Ba2InSbSe5 (Cmc21) by AM05 -> computed electronic band gap 0.8 eV; vs lab value: band gap = 1.92 eV (powder)
YAB (YAl3(BO3)4) (R32, rhombohedral) by r2SCAN meta-GGA -> lattice parameter along the a axis 9.281 angstrom, unit-cell parameter c 7.222 angstrom; vs lab value: a = 9.295 Å